According to DFT-PBEsol, Zn4Ca2S5Se (P3m1) has a volume of 23 Å³ per atom.
At the DFT-HSE06 level, Sn5C3Ge2 (I-4m2) shows a volume of 20 Å³ per atom.
At the HSEsol level, AgPd3Fe2 (P4/mmm) shows a volume of 14 Å³ per atom.
At the DFT-PBEsol level, CdBaB2O5 (C2) shows a volume of 14 Å³ per atom.
According to BLYP, RbCsH4As2 (Pm) has a volume of 29 Å³ per atom.
At the PET-OMat-S (machine-learned potential) level, LaCuBi2 (P4/nmm) shows a volume of 27 Å³ per atom.
At the SCAN+rVV10 level, CrC4 (P4/mnc) shows a volume of 10 Å³ per atom.
At the DFT-PBEsol level, BaCd2Sb (P4mm) shows a volume of 31 Å³ per atom.
At the DFT-PBEsol level, ordered Mg0.25Zn0.75O (P-43m) shows a volume of 12 Å³ per atom.
According to rev-vdW-DF2, SnAgMg (P63/mmc) has a volume of 22 Å³ per atom.
At the r2SCAN+SOC level, Zn3CdSeTe3 (Amm2) shows a volume of 29 Å³ per atom.
At the DFT-HSE06 level, InSrN (P4/nmm) shows a volume of 21 Å³ per atom.
At the DFT-PBEsol level, L12 Au3Pd (Pm-3m) shows a volume of 16 Å³ per atom.
At the DFT-r2SCAN level, Be2HgCd2Se5 (R3m) shows a volume of 24 Å³ per atom.
At the PET-OMat-S (machine-learned potential) level, Zn5MgO6 (P-3m1) (at 6 GPa) shows a volume of 10 Å³ per atom.
At the DFT-PBEsol level, Ga2Mg6Ca3Sr (R3m) shows a volume of 26 Å³ per atom.
At the vdW-DF3-opt1 level, Li7O2I3 (I4/mmm) shows a volume of 16 Å³ per atom.
According to DFT-r2SCAN, SnBe2SiP4 (I-4) has a volume of 18 Å³ per atom.
According to DFT (LDA), NiTi6As2 (P-62m) has a volume of 15 Å³ per atom.
According to PET-MAD-S 1.6 (machine-learned potential), GaLuAg2Se4 (I-4) has a volume of 27 Å³ per atom.
At the PET-OMAD-S (machine-learned potential) level, SnIn2AgAu2 (P-4m2) shows a volume of 23 Å³ per atom.
At the PET-MAD-S 1.6 (machine-learned potential) level, Ga4PAs3 (P-43m) shows a volume of 22 Å³ per atom.
At the HISS level, Ir4As4TeSe3 (R3) shows a volume of 18 Å³ per atom.
According to r2SCAN-L, ordered Ga0.8In0.2Sb (Imm2) has a volume of 30 Å³ per atom.
At the DFT-HSE06 level, Sb3Al2N5 (I-4m2) shows a volume of 15 Å³ per atom.
According to r2SCAN+D3(BJ)-ATM, cadmium orthostannate (Pbam) has a volume of 13 Å³ per atom. Experimentally, Cd2SnO4 (Pbam) has a volume of 12.51 Å³/atom (diffraction).
According to HISS, Pb5Se4Te (R-3m) (at 2 GPa) has a volume of 29 Å³ per atom.
At the DFT-HSE06 level, NbCuNi6 (Cmmm) (at 8 GPa) shows a volume of 11 Å³ per atom.
At the SevenNet-l3i5 (machine-learned potential) level, CdBaO2 (R-3m) shows a volume of 17 Å³ per atom. When CdBaO2 (Pnma) is measured, the volume is 16.86 Å³/atom (diffraction).
According to DFT-HSE06, Sn5Ge2Pb3 (Imm2) has a volume of 34 Å³ per atom.
At the BEEF-vdW level, strontium yttrium niobate (C2/m) shows a volume of 15 Å³ per atom. Experimentally, Sr2YNbO6 (P21/c) has a volume of 14.05 Å³/atom (293 K, diffraction).
At the r2SCAN+D3(BJ) level, Sr2GaAl (R3m) shows a volume of 35 Å³ per atom.